With GGA-PBEsol, we obtain for the (10-10) surface of NiAl [R-3m] (7.0 Å film) a work function of 4.41 eV. Measurements on NiAl (CsCl structure (B2), Pm-3m) find a work function of 4.81 eV ((110) face, photoemission low-energy cutoff).

Calculations on the (010) TiB surface [Pnma, No. 62] (6.1 Å thin film) with GGA-PBE yield a work function of 3.87 eV.

Calculations on the (111) CaF2-type CoSi2 surface (15.5 Å thin film) with GGA-PBE yield a work function of 5.07 eV. Experimentally, CoSi2 (Fm-3m) has a work function of 4.55 eV (polycrystal).

With r²SCAN, we obtain for a slab model of the (001) surface of W2Mo (approx. thickness 14 Å, Nb instead of the outermost W) a work function of 3.89 eV.